Calculated properties

Formula; Space group; System; Theory; Remark; Result; experiment
NbMoCu2Al4; #115; -; DFT (PBEsol); -; "density of states within about 0.2 eV of the Fermi level 0.683 states/eV per atom; shear modulus (Hill average) 49.22 GPa; Young's modulus (Hill average) 132.8 GPa; elastic constant C11 187.4 GPa; elastic constant C12 178.5 GPa; elastic constant C13 96.97 GPa"; -
Pt3Al; Pm-3m; -3.6% biaxial strain in the (001) plane; WC; -; calculated band gap 0.00 eV; -
BeZn3STe3; R3m; -; r2SCAN+SOC; -; mean electron mass 0.20 m_e; -
Heusler MnCu2Sb; -; -; DFT (PBEsol); -; energy of formation 0.27 eV/atom; -
SnGeSi4; #156; -; PET-OMAD-S (machine-learned potential); -; "elastic constant C44 32.75 GPa; Poisson's ratio (Hill average) 0.273; Vickers hardness (empirical estimate) 5.840 GPa; longitudinal speed of sound in a polycrystal 5.771 km/s; transverse speed of sound in a polycrystal 3.223 km/s; elastic Debye temperature 378.0 K"; -
VB3; #166; -; vdW-DF3-opt2; -; energy of formation -0.40 eV/atom; -
TiSiO4; #88; -; mBEEF; -; calculated band gap 2.94 eV; -
V2Ru2CoPt3; #69; -; SevenNet-l3i5 (machine-learned potential); -; volume 13.9 Å³/atom; -
Ca4AuGa; #123; -; DFT (PBEsol); -; phonon-limited resistivity at 300 K 21.5 μΩ cm; -
ordered In0.25Ga0.25Al0.5Sb0.5As0.5; #8; -; LDA (VWN); doubtful: the gap is so narrow that the bands may be crossed or inverted; calculated band gap 0.03 eV; -
InGa2P3; P3m1; -; hybrid DFT (HSE06); -; calculated smallest direct gap 1.871 eV; -
ordered In0.25Ga0.5Al0.25As; #25; +0.8% biaxial strain in the (100) plane; DFT (PBEsol); -; volume 24.3 Å³/atom; -
BaTi2N3; #71; on the lattice of CaTi2N3; HSE03; -; calculated band gap 0.00 eV; -
KLiSe; P-6m2; -; DFT (PBEsol); -; "elastic constant C13 7.76 GPa; elastic constant C33 40.54 GPa; elastic constant C44 11.12 GPa; Poisson's ratio (Hill average) 0.233; longitudinal speed of sound in a polycrystal 4.089 km/s; transverse speed of sound in a polycrystal 2.414 km/s"; -
ordered Mo0.25W0.75O3; #75; -; DFT (PBEsol); doubtful: the cell and its end members may not have kept one structure; energy of mixing from WO3 and MoO3 in the P4/ncc structure 2.745 meV/atom; -
SrAl4S7; #15; -; DFT (PBEsol); -; calculated smallest direct gap 2.687 eV; -
Ba2CuAgCd2S5; Cm; +0.75% biaxial strain in the (001) plane; hybrid DFT (HSE06); -; calculated band gap 2.00 eV; -
BaCuSn; #129; -; DFT (r2SCAN); -; calculated band gap 0.00 eV; -
ordered SnS0.2Se0.8; #139; -; DFT (PBEsol); -; bulk modulus 57 GPa; -
LT-ZrMo2O8; -; -1% uniaxial strain along [001]; DFT (r2SCAN); -; "lattice constant a 5.924 Å; lattice constant b 7.368 Å; lattice constant c 9.102 Å; density 3.437 g/cm³; mean distance to the nearest neighbour 1.781 Å; shortest distance from Mo to its first shell of neighbours 1.693 Å"; "ZrMo2O8 (Pmn21): a = 5.88, b = 7.316, c = 9.139 Å (diffraction, on the paper's own axes); unstrained ZrMo2O8 (phase not stated): density 3.9 g/cm³"
MgCd2Se3; #164; -; DFT (PBEsol); -; lowest optical phonon at the zone centre (negative if imaginary) 46.68 cm⁻¹; -
Be2SnSiAs4; I-4; -; r2SCAN+D3(BJ); doubtful: it includes the strain energy of another functional's geometry; energy of formation -0.26 eV/atom; -
Si2CN4; #41; -; GFN1-xTB (tight binding); -; lowest optical phonon at the zone centre (negative if imaginary) 121.5 cm⁻¹; -
orthorhombic Ag3Sn; -; +2% biaxial strain in the (001) plane; DFT (PBEsol); -; "density of states within about 0.2 eV of the Fermi level 0.241 states/eV per atom; mean in-plane stress, positive in tension 2.246 GPa"; -
CeIr; P63/mmc; -; DFT (r2SCAN); -; lowest optical phonon at the zone centre (negative if imaginary) 93.04 cm⁻¹; -
Rb2NbSeBrCl4; #107; -; DFT (r2SCAN); doubtful; mean electron mass 2.14 m_e; -
CsAcSe2; #194; +1.6% biaxial strain in the (11-20) plane; DFT (r2SCAN); -; strain normal to the (11-20) plane -1.037 %; -
Ca3Zn3BiAs2H3; R3; -; DFT (PBEsol); -; mean electron mass 0.27 m_e; -
ordered AgAlSeTe0.5S0.5; #1; -; hybrid DFT (HSE06); -; calculated band gap 2.32 eV; -
Cs2AlH5; #123; -; PET-OMAD-S (machine-learned potential); -; energy of formation -0.28 eV/atom; -
Co2HfSi2; #139; +3.6% shear strain between [100] and [001]; DFT (r2SCAN); without LO-TO splitting; top optical phonon 535 cm-1; -
BaAl2O4; #40; -1% biaxial strain in the (001) plane; rigid-ion Morse (force field); -; volume 14.4 Å³/atom; unstrained BaAl2O4 (P6322): volume 14.88 Å³/atom (diffraction)